Simulation summary

Compound, Space group, System, Theory, Remark, Result, experiment
phenacite-type germanium nitride, -, +1.5% uniaxial strain parallel to [0001], PBEsol0, -, calculated smallest direct gap 4.167 eV, -
ordered Cd0.5Zn0.5Te, "P3m1, trigonal", -, PBEsol, without LO-TO splitting, highest zone-center phonon frequency 176 cm-1, -
NaTl-type LiZn, "Fd-3m, cubic", -, r²SCAN, -, volume 14 Å³/atom, volume 15.14 Å³/atom (diffraction)
Ca3Hf3Al2C2, P-4m2, "+1% uniaxial strain along [110], other dimensions held", PBE, -, "density of states within about 0.2 eV of the Fermi level 0.344 states/eV per atom; energy relative to the unstrained cell 1.079 meV/atom; uniaxial stress, positive in tension 1.732 GPa", -